Within HSE06, Sc₅AlN₆ (P3̄m1) is found to have a calculated minimum direct band gap of 2.336 eV.
Within MACE-MPA-0 (machine-learned potential), Ba2ZrSnO6 (P4/mmm) is found to have a lowest zone-center optical phonon frequency (negative if imaginary) of 79.59 cm⁻¹.
ordered In₀.₄Al₀.₆As₀.₆P₀.₄ (R3m) ((0001)-plane biaxial strain: +1%, cell clamped out of plane) was studied in HSE06, where its calculated band gap equals 2.1 eV.
SrCuAg (P6̄m2) was studied in optB88-vdW, where its formation energy equals -0.2 eV atom⁻¹.
chalcopyrite ZnSnAs₂ (ε_[001] = -2.4%, uniaxial) was studied in vdW-DF2, where its volume per atom equals 29 Å³/atom. Experimentally, unstrained ZnSnAs2 (I-42d) has a volume of 25.04 Å³/atom (diffraction).
Within HSE06, LaCdSi2 (P-3m1) is found to have a formation energy of -0.4 eV atom⁻¹.
Within HSE06, HfMo5Ga2 (P-4m2) (on the lattice of HfCr5Ga2) is found to have a calculated band gap of 0.0 eV.
Li₂BeSi (F4̄3m) was studied in LDA, where its formation energy equals -0.2 eV atom⁻¹.
InGaS₃ (Cmc2₁) ((010)-plane biaxial strain: +1.5%, cell clamped out of plane) was studied in r2SCAN+D3(BJ) (remark: without LO-TO splitting), where its highest optical phonon frequency at Γ equals 381 cm⁻¹.
CsRbOsO4 (I-4) was studied in SCAN+rVV10, where its volume per atom equals 26 Å³/atom.
Within r2SCAN, Cs₂ThBr₅I (I4mm) (ε_[100] = +0.8%, uniaxial) is found to have an E(ε) − E(0) of 0.110 meV/atom and a σ (uniaxial, tension positive) of 0.101 GPa.
Within PBEsol, L12 MnPt₃ ((111) biaxial strain, ε = +2%) is found to have a lowest zone-center optical phonon frequency (negative if imaginary) of 112.5 cm⁻¹.
Cr₃Si (Pm3̄n) was studied in AM05, where its volume per atom equals 11 Å³/atom. In the lab, it shows a volume of 11.81 Å³/atom (diffraction).
Within LDA, chalcopyrite MgSiAs2 (I-42d) (+3% biaxial strain in the (001) plane, other dimensions held) is found to have a calculated minimum direct band gap of 1.057 eV. When unstrained MgSiAs2 (I-42d) is measured, the band gap is 1.83 eV.
ordered CdS₀.₈Se₀.₂ (Cm) (ε_[010] = +4.5%, uniaxial) was studied in Stillinger-Weber (force field), where its volume per atom equals 26 Å³/atom.
CsTlCu₂Cl₄ (I222) was studied in LDA, where its formation energy equals -1.1 eV atom⁻¹.
Within r2SCAN, EuMn₂P₂ (P3̄m1) is found to have a net spin moment of 3.2 Bohr magnetons per atom.
SnSi5 (I-4m2) (+3.6% uniaxial strain along [110]) was studied in r2SCAN (remark: without LO-TO splitting), where its highest optical phonon frequency at Γ equals 472 cm⁻¹.
CsK₂Ag₂H₅ (C2/m) was studied in PBEsol, where its formation energy equals 0.1 eV atom⁻¹.
Within LDA, NaGaAs (C2/m) (remark: without LO-TO splitting) is found to have a highest optical phonon frequency at Γ of 269 cm⁻¹.
RhCu (P4/nmm) was studied in r2SCAN, where its phonon contribution to the basal-plane electrical resistivity at 300 K equals 12.71 μΩ cm, its ρ_ph(300 K) along c equals 16.59 μΩ cm, its electron-phonon mass enhancement parameter λ equals 0.309 and its 300 K electron mean free path equals 7.034 nm.
Within LDA, tetragonal perovskite SrSnO₃ is found to have a volume per atom of 13 Å³/atom. In the lab, SrSnO3 (Pnma) shows a volume of 13.07 Å³/atom (diffraction).
SrRh2Sn2 (Fmmm) was studied in HSE06, where its calculated band gap equals 0.0 eV.
In₂PbF₄ (I4/mmm) was studied in LDA, where its C13 equals 28.04 GPa, its C33 equals 51.35 GPa, its C44 equals 22.71 GPa and its Voigt-Reuss-Hill Poisson ratio ν_VRH equals 0.301.
BaPb3Te4 (Cmmm) was studied in PET-OMAD-S (machine-learned potential), where its formation energy equals -0.7 eV atom⁻¹.
Ti₃VCN (Imm2) was studied in LDA (remark: doubtful: it includes the strain energy of another functional's geometry), where its formation energy equals -1.1 eV atom⁻¹.
MnFe₃ (Pm3̄m) was studied in HSE06, where its K_0 equals 124 GPa.
SnSi₆C (P4̄2m) ((001) biaxial strain, ε = +2.4%) was studied in GFN1-xTB (tight binding), where its E(ε) − E(0) equals 8.889 meV/atom and its mean in-plane stress σ_∥ (positive = tensile) equals 3.001 GPa.
NaFe2IO6 (R3) was studied in PBEsol, where its volume per atom equals 12 Å³/atom.
RbTl₂NbSe₄ (I4̄2m) (at 3 GPa) was studied in r2SCAN, where its volume per atom equals 29 Å³/atom.
Within HSE06, ReIn (P6/mmm) is found to have a C33 of 295.6 GPa, a C44 of 50.67 GPa, a Voigt-Reuss-Hill Poisson ratio ν_VRH of 0.296, a longitudinal wave velocity of the polycrystalline aggregate of 4.762 km s⁻¹, a v_t (polycrystal) of 2.564 km s⁻¹ and a Debye temperature Θ_D from the average sound velocity of 312.6 K.
Be₂CdZn₂Te₅ (I4̄m2) was studied in HSE06, where its calculated band gap equals 2.3 eV.